Q: What does GGA-PBEsol give for Al3La2Pd4Si in P-4m2, no. 115 (remark: without LO-TO splitting)?
A: The highest-frequency Γ mode without LO–TO splitting is 303 cm⁻¹.

Task: estimate the r²SCAN result for Ga2In in I4/mmm, no. 139 ((001)-plane biaxial strain: +3%, cell clamped out of plane).
Answer: electronic density of states near the Fermi level (within about 0.2 eV) 0.415 states/eV per atom and ⟨vF⟩ 13.56 10⁵ m/s

Task: estimate the GGA-PBEsol result for Pd2B in Pnnm (at 4 GPa).
Answer: mean atomic volume 12.2 Å³ per atom
In experiments on Pd2B (Pnnm) at ambient pressure, the volume is 12.47 Å³/atom (diffraction).

Q: What does SCAN+rVV10 give for AuCs5O2Te in P4/mmm, no. 123 ([001] axis strained uniaxially by +1.5%)?
A: The electron effective mass m* is 1.02 m_0.

Task: estimate the HSE result for CuPdSr4Zn2 in P-6, no. 174.
Answer: calculated bandgap energy 0.00 eV

Q: What does r²SCAN give for CoRbSe2 in C2/c, no. 15?
A: The electronic density of states near the Fermi level (within about 0.4 eV) is 0.606 states/eV per atom and the largest on-site spin moment is 1.907 μ_B.

Task: estimate the vdW-DF-cx result for alpha-Ga2O3 ((10-10)-plane biaxial strain: +2.4%, cell clamped out of plane).
Answer: calculated bandgap energy 2.22 eV
Measurements on unstrained Ga2O3 (α, corundum, R-3c) find a band gap of 5.1 eV.

Task: estimate the SCAN+rVV10 result for CGa2Ir2Ni4 in P4/mmm, no. 123 (remark: doubtful: it includes the strain energy of another functional's geometry).
Answer: formation enthalpy -0.17 eV per atom

Q: What does DSH give for high-temperature tetragonal NbO5P?
A: The calculated smallest valence-to-conduction band gap at the same k-point is 6.695 eV.

Q: What does GGA-PBEsol give for BrEu2H3 in P-3m1, no. 164?
A: The largest on-site spin moment is 6.621 μ_B.

Task: estimate the TM result for Li2MgNi3H9 in P-3m1 (+3% biaxial strain in the (0001) plane, other dimensions held).
Answer: electronic density of states near the Fermi level (within about 0.4 eV) 0.150 states/eV per atom

Q: What does GGA-PBEsol give for MgTe7Zn6 in R3m, no. 160 ((11-20) biaxial strain, ε = +1.5%)?
A: The electron effective mass m* is 0.09 m_0.

Task: estimate the r2SCAN+D3(BJ)-ATM result for AlCu2InO4 in R-3m, no. 166.
Answer: lowest q = 0 optical phonon frequency ν_opt (minus sign if imaginary) 28.40 cm⁻¹, direction-averaged optical dielectric constant 5.098 and direction-averaged n(0) 2.258

Q: What does r²SCAN give for CuNpOP in P4/nmm, no. 129?
A: The mean atomic volume is 14.8 Å³ per atom.
When it is measured, the volume is 14.57 Å³/atom (100 K, diffraction).

Task: estimate the r²SCAN result for PoY in Fm-3m, no. 225 (remark: without LO-TO splitting).
Answer: highest-frequency Γ mode without LO–TO splitting 147 cm⁻¹

Q: What does mBJ give for epsilon-FeSi in P213 (-3% biaxial strain in the (110) plane)?
A: The calculated bandgap energy is 0.30 eV.
Measurements on unstrained FeSi (cubic B20, P213) find a band gap of 0.07 eV (single crystal, infrared reflectivity).

Q: What does r²SCAN give for C2OTi3 in C2/m, no. 12?
A: The mean atomic volume is 10.0 Å³ per atom.

Task: estimate the SOGGA11 result for Ge2U in Cmmm, no. 65 ((100) biaxial strain, ε = +3%).
Answer: electronic density of states near the Fermi level (within about 0.2 eV) 1.713 states/eV per atom, spin polarisation of the electronic states near the Fermi level 58.04 % and largest on-site spin moment 1.537 μ_B
In the lab, unstrained Ge2U (orthorhombic, Cmmm) shows an ordered moment of 1.5 μB (single crystal, for U).

Task: estimate the HISS result for Ba2MnO8P2 in C2/m, no. 12 ((001) biaxial strain, ε = +1.6%).
Answer: net spin moment 0.38 μ_B/atom

Q: What does WC give for BaLaN5Ti2 in P4/mmm, no. 123?
A: The electronic density of states near the Fermi level (within about 0.2 eV) is 0.602 states/eV per atom.

Q: What does TASK give for CdHLiSe in R-3m, no. 166 (in the LiZnSeH lattice)?
A: The calculated smallest valence-to-conduction band gap at the same k-point is 3.753 eV.

Q: What does BLYP give for GeNiPtSi in Pm, no. 6?
A: The electronic density of states near the Fermi level (within about 0.2 eV) is 0.321 states/eV per atom.

Q: What does GGA-PBEsol give for CuIn4Ir3La2 in P-4m2, no. 115?
A: The electronic density of states near the Fermi level (within about 0.2 eV) is 0.613 states/eV per atom.

Q: What does r²SCAN give for C3Ga3Lu in Cc, no. 9?
A: The directionally averaged hole effective mass (harmonic mean) is 0.885 m_0.